First-principles data

- Si7AsH7 (space group P1): r2SCAN+rVV10, averaged at 300 K mean hole mass 0.41 mₑ
- RbAuTe (space group Pmma): r2SCAN net magnetic moment 0.00 μB per atom
- ZrSn6F16 (space group C2/c): r2SCAN+rVV10 calculated band gap 4.28 eV
- NaLa2FeO6 (space group R-3): r2SCAN+U volume 12.3 Å³ per atom
- InTi2Si2N5 (space group R-3m): r2SCAN+rVV10 highest plasma frequency of any direction 6.50 eV, root-mean-square Fermi velocity 8.27 10⁵ m/s, resistivity times mean free path 17.4 10⁻¹⁶ Ω m², resistivity times mean free path, along the best axis 11.8 10⁻¹⁶ Ω m², spin polarisation of the current, negative for the minority spin 0.0 %
- KSbTe2 (space group R-3m): DD-r2SCANH with spin-orbit coupling calculated band gap 1.13 eV
- InAlTe2 (space group I4/mcm): HSE06 calculated least direct gap 0.26 eV
- Li3Zn (space group Fm-3m): r2SCAN width of the hyperbolic range of photon energy 0.00 eV, chroma C* 23, lightness L* 97, redness a* -9, yellowness b* 21, least plasma energy over polarisations 6.97 eV
- K3Ta2AsS11 (space group Cc): r2SCAN+rVV10 volume 24.4 Å³ per atom [measured: volume 24.22 Å³/atom (100 K, diffraction)]
- TaMo (space group P4/nmm): r2SCAN volume 16.7 Å³ per atom
- BaMo2N4 (space group P-62c): r2SCAN volume 17.9 Å³ per atom
- CuMoF6 (space group P-1): derived from harmonic phonons (r2SCAN+U, with PBEsol+U's Born charges) harmonic heat capacity per volume at 298 K by r2SCAN+U 2.68 MJ/(m³·K)
- Hf3SnO8 (space group P2): HSE06 calculated least direct gap 5.65 eV, density 8.90 g/cm³, energy above competing phases 31 meV/atom
- half-Heusler NbIrGe: r2SCAN density 11.08 g/cm³, energy above competing phases -203 meV/atom, cohesive energy 6.52 eV/atom
- NbMoSeS2 (space group P21/m): r2SCAN net magnetic moment 0.00 μB per atom
- NaRhS2 (space group R-3m): HSE06 calculated least direct gap 2.25 eV
- beta-MgAgSb (space group P4/nmm): phonons alone in PBEsol, at 300 K mean free path of electrons at 300 K 10.6 nm
- Rb2TiAs2 (space group Ibam): r2SCAN electronic permittivity 7.85
- MgZr2CF4 (space group R-3m): r2SCAN+rVV10 width of the clear window above the lowest plasmon 0.05 eV, width of the hyperbolic range of photon energy 2.09 eV, chroma C* 44, lightness L* 77, redness a* 2, yellowness b* 44
- orthorhombic silicon(IV) sulfide (space group Ibam): the Bethe-Salpeter equation (on r2SCAN's bands) binding energy of the lowest singlet exciton by the Bethe-Salpeter equation 0.938 eV, height of the first bright exciton above the lowest singlet 684 meV, height of the lowest singlet exciton above the lowest triplet 224.9 meV
- PdPtI8 (space group Cmmm): r2SCAN with spin-orbit coupling band gap by r2SCAN with spin-orbit coupling 0.00 eV
- lead polonide (space group Fm-3m): r2SCAN electronic permittivity 35.01
- Th2COF2 (space group R3m): the Bethe-Salpeter equation (on r2SCAN's bands) binding energy of the lowest singlet exciton by the Bethe-Salpeter equation 0.541 eV, height of the first bright exciton above the lowest singlet 0.000 meV, total oscillator strength of the first bright exciton 1.02 per nm³, best-polarised oscillator strength of the first bright exciton 1.5 per nm³, height of the lowest singlet exciton above the lowest triplet 89.3 meV
- Fe4ZnB4 (space group P-4m2): PBEsol, quasi-harmonic to first order mean linear thermal expansion from 300 to 1000 K by PBEsol 10.4 10⁻⁶/K, mean linear thermal expansion at 300 K by PBEsol 8.9 10⁻⁶/K, mean Grüneisen parameter at 300 K by PBEsol 1.49, thermal pressure coefficient at 300 K by PBEsol 5.56 MPa/K
- La3URu3 (space group R3c): r2SCAN net magnetic moment 0.00 μB per atom
- BaNb2O6 (space group P-31m): r2SCAN density 4.95 g/cm³, energy above competing phases 16 meV/atom, cohesive energy 6.65 eV/atom [measured: BaNb2O6 (phase not stated): density 5.44 g/cm³]
- CuIn2 (space group P4/mmm): r2SCAN resistivity at 300 K of a square wire 8 nm wide in r2SCAN 22.8 μΩ cm
- ZrGeTe (space group P4/nmm): r2SCAN+rVV10 volume 22.8 Å³ per atom [measured: volume 21.42 Å³/atom (diffraction)]
- RbPdTlP2 (space group Cmcm): r2SCAN density 5.69 g/cm³, energy above competing phases 65 meV/atom, cohesive energy 3.14 eV/atom
- KCaP (space group P63/mmc): r2SCAN volume 25.2 Å³ per atom
- CdSb2Br2 (space group R-3m), start: r²SCAN: G₀W₀@r2SCAN least direct gap by G0W0 from r2SCAN 1.42 eV, excess of the least direct gap over the band gap by G0W0 from r2SCAN 0.00 eV
- Bi2SnTe2 (space group I4/mmm): r2SCAN width of the hyperbolic range of photon energy 0.00 eV, chroma C* 3, lightness L* 90, redness a* 2, yellowness b* -2, least plasma energy over polarisations 5.64 eV